DFT results

formula  symmetry  case  method  remark  calculated smallest direct gap [eV]  experiment
MoWS₃Se  Pm  atomically thin sheet, number of layers: 2  r²SCAN+rVV10  -  1.621  -
CO₂  -  (0001) surface slab, approx. thickness 8 Å, S instead of the outermost O  PBE+D3(BJ)  -  2.587  -
Al₂Ga₃P₄As  Imm2  -  SCAN  -  1.681  -
CsCNS  -  (100) film, about 8 Å thick, with Se for the outermost S  HSE06@PBE  -  4.756  -
ZnSiN2  R3m  (11-20) surface, 9.2 Å film  HSE06@PBE  -  2.470  -
Zn₃S₂Se  Imm2  -  PBEsol  -  1.704  -
Zn4Se2TeS  I-42m  -  PBEsol  -  1.296  -
(010) Si₂N₂O surface  Cmc2₁  5.5-Å-thick slab  HSE06  -  4.134  -
Hf2SSe3  P-3m1  sheet, 2 layers  GLLB-SC  -  1.414  bulk Hf2SSe3 (alloy, P-3m1): band gap 1.35 eV (300 K, optical absorption edge)
Ta₂O₅ (tantalum oxide)  Pmmn  (010) face, 6.5-Å-thick slab  PBE  -  2.997  bulk Ta2O5 (Amm2): band gap 4.0 eV (powder, diffuse reflectance)
SnHgS2  R3m  -  HSEsol  -  1.657  -
AgSbBr₄  P2/m  atomically thin sheet, number of layers: 2  PBE0@PBE  -  3.422  -
MgAgN (magnesium silver nitride)  Pnma  (010) face, 3.6-Å-thick slab  RPBE  doubtful: the gap is so narrow that the bands may be crossed or inverted  0.092  -
(10-10) wurtzite InN surface  -  12.3-Å-thick slab  HSE06  -  0.908  bulk InN (P63mc): band gap 0.7 eV (300 K, direct)
2H beta-GaSe  -  atomically thin sheet, 1L nanosheet  HSE06@PBE  -  2.943  bulk GaSe (P63/mmc): smallest direct gap 1.97 eV (powder, diffuse reflectance)
(010) MgSiP₂ surface  Pna2₁  8.1-Å-thick slab  HSE06  -  2.412  bulk MgSiP2 (chalcopyrite, I-42d): band gap 2.34 eV (UV-vis-NIR transmittance)
(010) In₃P₂As surface  Imm2  6.4-Å-thick slab  HSE06  -  1.579  -
Rb2SiBrI5  I4mm  (100) surface, 7.9 Å film  PBEsol  -  0.693  -
ScAlO3  R3c  (11-20) surface, 10.1 Å film  PBE  -  3.905  -
Al₂SeS  P-3m1  atomically thin sheet, number of layers: 2  HSE06@PBE  -  3.331  -
InAl₄P₅ (indium aluminum phosphide)  R3m  (11-20) face, 7.8-Å-thick slab  r²SCAN  -  1.872  -
Hf2N2O  C2/m  (100) surface, 17.8 Å film  PBE  -  2.104  -
(10-11) C surface  R-3  hydrogen-terminated film, 10.3 Å thick  r²SCAN+D3(BJ)-ATM  -  4.642  bulk C (diamond, Fd-3m): smallest direct gap 7.02 eV (single crystal, 295 K, type IIb, optical)
Mg₂AsI  R3m  -  HSE06@PBE  -  1.516  -
(110) thortveitite-type Sc₂Si₂O₇ surface  -  15.2-Å-thick slab  HSE06  -  6.201  -
InGaSb₂ (indium gallium antimonide)  -  (11-20) surface slab, approx. thickness 9 Å, P instead of the outermost Sb  LDA  -  1.047  -
(010) Ga₂AsSb surface  Pmc2₁  7.3-Å-thick slab  vdW-DF-cx  -  0.469  bulk GaAs0.5Sb0.5 (alloy, F-43m): band gap 0.81 eV
PtHfSSe₃  Cm  atomically thin sheet, 1L nanosheet  PBEsol  -  0.971  -
MgZnO₂ (magnesium zinc oxide)  P4/mmm  (110) face, 8.5-Å-thick slab  PBE+D4  -  2.688  MgZnO2 (alloy, P63mc): band gap 4.5 eV (film)
P₂Se₃  P2₁/c  -  HSE06  -  2.388  -
Bi₂Sb₂Se₃Te₃  C2/m  atomically thin sheet, 1L nanosheet  r²SCAN+D4  -  1.166  -
Sn₂SSe₃  P-3m1  atomically thin sheet, number of layers: 2  HSE06  -  1.501  -